Simulation summary

Calculations on NiAs2 [C2/c] with DFT (LDA) (remark: doubtful: the gap is so narrow that the bands may be inverted) yield a CBM effective mass of 0.61 m0. With PBE+D3(BJ), we obtain for Mo₂WVS₈ [P6̄m2, no. 187] (lattice fixed to that of TaWMo₂S₈) a computed band gap E_g of 0.00 eV. Calculations on Zn₆Co₂Ir₉B₅ [Pmm2, no. 25] with DFT (PBE) yield a lattice parameter a of 2.867 Å, a unit-cell parameter b of 11.25 Å and a c-axis lattice parameter of 8.452 Å. With DFT (r2SCAN), we obtain for NbMoN2 [P-6m2] (+1% biaxial strain in the (0001) plane) a cell volume per atom of 10.6 Å^3/atom. Calculations on B₂NAs [P6̄m2, no. 187] (lattice fixed to that of B₂NP) with mBJ yield a CBM effective mass of 0.07 m0. With PBE+D3(BJ), we obtain for MoNbS₃Se [P3m1, no. 156] a ρ_calc of 5.447 g cm⁻³, an average nearest-neighbor distance of 2.453 Å, a lattice parameter a of 3.257 Å, a c-axis lattice parameter of 12.08 Å and an average Nb-site bond length (6 nearest neighbors) of 2.456 Å. Calculations on Pb₂NiMnY₂ [P4̄m2, no. 115] with RPBE yield an E_form of -0.27 eV atom⁻¹. With r2SCAN+D3(BJ)-ATM, we obtain for zinc-blende BP [F-43m] (+0.75% biaxial strain in the (001) plane) a low-frequency dielectric constant of 8.8. Experiment gives unstrained BP (F-43m) a static permittivity of 11.